Simulation summary

Formula; Symmetry; Case; Theory; Remark; Result; experimental value
MnP-type PtGe; Pnma; -; r2SCAN; -; DOS near EF (about ±0.2 eV) 0.234 states/eV per atom; -
CdZn2Te3; P3m1; neutral Zn-on-Cd antisite, 24-atom cell; GLLB-SC; -; "computed largest eigenvalue gap in the neighborhood of the Fermi level 1.496 eV; computed highest occupied to lowest unoccupied eigenvalue gap 1.496 eV"; -
ZnSiN2; P3m1; (11-20) surface, 9.2 Å film; PBE; -; electron affinity 4.12 eV; -
Nb2Sc2BC; Cm, #8; P on the C site (next to 4 Nb and 2 Sc), 1 out of 4; PET-OMat-S (machine-learned potential); -; energy of substitution -0.66 eV; -
tin dioxide (SnO2); Cmmm, #65; at a (110) biaxial strain of -2.4%; HSE06@PBE; -; "computed largest eigenvalue gap in the neighborhood of the Fermi level 2.859 eV; computed highest occupied to lowest unoccupied eigenvalue gap 2.859 eV"; unstrained SnO2 (rutile, P42/mnm): band gap 3.6 eV (direct, low temperature)
PtSeTe; P3m1; neutral Se-on-Te antisite, 27-atom cell; r2SCAN+D3(BJ); -; "average outward displacement of the defect's nearest neighbors -0.011 Å; largest displacement of a host atom 0.044 Å"; -
HfGe2TiO8; Pmm2, #25; Cl on the O site (site 4 of 8), dopant: Cl, 6.25%; PBE+D3(BJ); -; "computed largest eigenvalue gap in the neighborhood of the Fermi level 1.413 eV; computed highest occupied to lowest unoccupied eigenvalue gap 0.000 eV"; -
1T-SnSSe; -; two-dimensional (2D) nanosheet, 3-layer-thick film; r2SCAN+rVV10; doubtful; IP 6.69 eV; -
tetragonal iron telluride; -; two-dimensional (2D) nanosheet, layer number N = 1; PBE+D3(BJ); -; magnetization M 0.97 μ_B/atom; -
NbTaC2; R-3m, #166; neutral Ta-on-Nb antisite, pure-element reservoirs, 28-atom supercell; PBE; -; E_form -0.06 eV; -
Ga6P5As; P3m1, #156; Se on the P site (site 1 of 5), 1 out of 15; r2SCAN; doubtful: it includes the strain energy of another functional's geometry; energy of substitution 0.97 eV; -
(11-20) Cu2SeBr surface; R3m, #160; 3.9 Å slab; PBE+D3; -; DOS near EF (about ±0.2 eV) 1.013 states/eV per atom; -
(100) Ni2FeMn surface; I-4m2, #119; 5.3 Å slab; PBE; -; "average nearest-neighbor distance 2.459 Å; film thickness measured between the outermost atomic centers 3.687 Å; minimum atomic pair distance r_min 2.413 Å"; -
(11-20) AlGaAsSb surface; P3m1, #156; 10.6 Å slab; PBE; -; computed lowest direct band-gap energy E_dir 0.943 eV; -
VWC2; Pmm2, #25; -; PBE; -; "unit-cell edge length a 2.778 Å; length of lattice vector b 2.880 Å; c lattice constant 4.981 Å"; -
HfWO5; Pm; -; LDA; -; V/N 13.1 Å^3/atom; -
Al2NP; R-3m; (10-10) surface, 4.5 Å film; PBEsol; doubtful; DOS near EF (about ±0.2 eV) 0.202 states/eV per atom; -
(0001) hexagonal diamond tin surface; -; d_slab = 15.1 Å, hydrogen termination; PBEsol; -; IP 4.43 eV; -
NbTaSe2Te2; P-6m2, #187; Al on the Nb site, 1 out of 4; PBE+D3(BJ); -; energy of substitution 2.14 eV; -
GaSc6Te2; P-62m, #189; -; PBEsol; -; DOS near EF (about ±0.4 eV) 1.082 states/eV per atom; -
AuSn4; Ccce; -; PET-MAD-S 1.6 (machine-learned potential); -; V/N 25.6 Å^3/atom; AuSn4 (Aea2): volume 24.84 Å³/atom (diffraction)
(010) Al4TaTi surface; Amm2, #38; 7.7 Å slab; optB88-vdW; doubtful: it includes the strain energy of another functional's geometry; specific surface energy 1.79 J/m^2; -
TiGeO4; Cmmm, #65; -; PBE+U; -; electron effective mass 0.53 m_0; -
tetragonal BaO2; I4/mmm; Lu substituting for Ba, 1 in 8; r2SCAN; -; "net spin magnetisation per cell 1 Bohr magnetons; max. atomic spin moment ms 0.522 Bohr magnetons"; -
rhombohedral Bi2Se3; R-3m; -; r2SCAN+D3(BJ); -; formation enthalpy -0.44 eV/atom; formation enthalpy -139.6 kJ/mol (powder, 298 K, EMF of concentration cells)
(001) B1 cadmium oxide surface; -; 7.1 Å slab; PBEsol; doubtful; E_vac − EF 4.98 eV; -
(11-20) InBP2 surface; R3m, #160; 7.3 Å slab; PBEsol+D3(BJ); -; IP 4.95 eV; -
(001) Zn2C surface; P42/mnm, #136; 4.9 Å slab; optB86b-vdW; -; E_vac − EF 4.64 eV; -
Ni3Al4; C2/m; -; EAM (force field); without LO-TO splitting; highest Γ-point phonon frequency 374 cm-1; -
GaIn3P3Sb; Pm, #6; neutral native In interstitial, 32 atoms per supercell; PBEsol; doubtful; "net spin magnetisation per cell 0.300 Bohr magnetons; max. atomic spin moment ms 0.033 Bohr magnetons"; -
ZrSiC2; P3m1, #156; Ga on the Si site (site 2 of 2), 1 out of 8; MACE-MPA-0 (machine-learned potential); -; energy of substitution 0.91 eV; -
(001) NiRuGeSi surface; P21, #4; 4.6 Å slab; PBEsol; -; specific surface energy 2.17 J/m^2; -